| Compound | Symmetry | System | Functional | Remark | Atomic volume [Å³ per atom] | measured |
|---|---|---|---|---|---|---|
| monoclinic In₂GaP₂As | Cm | - | HSE06 | - | 25 | - |
| monoclinic Mg₃Pb₃Cu₄In₄ | Cm | Cm order with 88% unlike pairs | PBEsol | - | 21 | - |
| triclinic C₁₆H₁₀O₄S₁₀ | P1̄ | at 1 GPa | HSE06+D3(BJ) | doubtful: the cell isn't fully relaxed | 12 | C16H10O4S10 (P-1) at ambient pressure: volume 13.41 Å³/atom (110 K, diffraction) |
| matlockite-type GdOCl | - | - | SevenNet-0 (machine-learned potential) | - | 18 | - |
| NiWO4 | P2/c | - | PBEsol | - | 10 | volume 10.65 Å³/atom (diffraction) |
| tetragonal K₅PdAgO₂ | P4/mmm | +1% uniaxial strain along [001] | r2SCAN | - | 29 | - |
| n-decane (C₁₀H₂₂) | - | at 1.5 GPa | HSE06+D3 | - | 7 | C10H22 (P-1) at ambient pressure: volume 7.93 Å³/atom (150 K, diffraction) |
| Cr3Sn | Pm-3n | - | MACE-MPA-0 (machine-learned potential) | - | 14 | - |
| Mg2PN3 | Cmc21 | +0.75% uniaxial strain along [001] | r2SCAN | - | 11 | unstrained Mg2PN3 (Cmc21): volume 10.87 Å³/atom (diffraction) |
| cubic LaGa₂ | Fd3̄m | - | r2SCAN | - | 22 | LaGa2 (P6/mmm): volume 23.79 Å³/atom (diffraction) |
| tetragonal TaVSi₂As₂ | P4mm | +3.6% biaxial strain in the (110) plane | r2SCAN | - | 16 | - |
| monoclinic Ge₂Te₅ | C2/m | - | SCAN | - | 32 | - |
| trigonal Ti₂S₃Te | P3m1 | - | HSE06+D3(BJ) | - | 19 | - |
| PdCu2Zn2 | R-3m | - | r2SCAN | - | 13 | - |
| SrZrN2 | R-3m | - | r2SCAN | - | 15 | - |
| hexagonal Pd₂Pb | P6₃/mmc | +1% biaxial strain in the (0001) plane | PBEsol | - | 18 | - |